Simulation summary

Calculations on tetragonal LaRhGe [I4₁md] with PET-OMat-S (machine-learned potential) (remark: without LO-TO splitting) yield an ω_max(Γ) of 238 1/cm.
With GGA-PBEsol, we obtain for monoclinic ordered In₀.₆Ga₀.₄P₀.₄Sb₀.₆ [C2] ((010) biaxial strain, ε_∥ = +1.6%, ε_⊥ = 0) (remark: without LO-TO splitting) an ω_max(Γ) of 315 1/cm.
Calculations on trigonal Mg₂MnHgTe₄ [P3m1] with r²SCAN (remark: not the ground state; without LO-TO splitting) yield an ω_max(Γ) of 269 1/cm.
Calculations on rhombohedral NaIrTe₂ [R3m] with PET-MAD-S 1.6 (machine-learned potential) (remark: without LO-TO splitting) yield an ω_max(Γ) of 170 1/cm.
Calculations on 3R-WS2 [R3m] (-2.4% uniaxial strain along [1-100]) with PET-OMAD-S+D3(BJ) (machine-learned potential) (remark: without LO-TO splitting) yield an ω_max(Γ) of 437 1/cm. Measurements on unstrained WS2 (P63/mmc) find a highest zone-centre phonon of 438.3 cm⁻¹ (powder, 300 K, infrared reflectance).
With rev-vdW-DF2, we obtain for B2 RuAl (remark: without LO-TO splitting) an ω_max(Γ) of 307 1/cm.
With PET-OMAD-S (machine-learned potential), we obtain for rhombohedral K₄CdP₂ [R3̄m] (remark: without LO-TO splitting) an ω_max(Γ) of 345 1/cm. In the lab, it shows a highest zone-centre phonon of 355 cm⁻¹ (powder, far-infrared absorption).
Calculations on tetragonal Fe₆ZnSi [P4/mmm] with PET-OMat-S (machine-learned potential) (remark: without LO-TO splitting) yield an ω_max(Γ) of 341 1/cm.
With LDA, we obtain for rhombohedral CsPbBr₃ [R3̄c] ((0001) biaxial strain, ε_∥ = +3%, ε_⊥ = 0) (remark: without LO-TO splitting) an ω_max(Γ) of 154 1/cm.
Calculations on monoclinic MgCu₂SiS₃Se [Cm] with HSE (remark: without LO-TO splitting) yield an ω_max(Γ) of 508 1/cm.
With PET-OMAD-S (machine-learned potential), we obtain for L10 NbIr (uniaxial strain ∥ [100]: -1.5%, transverse dimensions constant) (remark: without LO-TO splitting) an ω_max(Γ) of 214 1/cm.
With r2SCAN+D3(BJ), we obtain for monoclinic ordered Zr₀.₅Hf₀.₅SeTe [P2/m] (remark: without LO-TO splitting) an ω_max(Γ) of 230 1/cm.